Computed values

With r²SCAN+rVV10, we obtain for B1 YS a bulk modulus of 103 GPa. When it is measured, the bulk modulus is 96.9 GPa (single crystal, sound velocity at 30 MHz).
Calculations on Tm4Bi3Te (Cmmm) with Meep, on r²SCAN+rVV10 yield a wire-grid extinction ratio at 193 nm of 20.2 dB and a wire-grid transmittance at 193 nm of 30 %.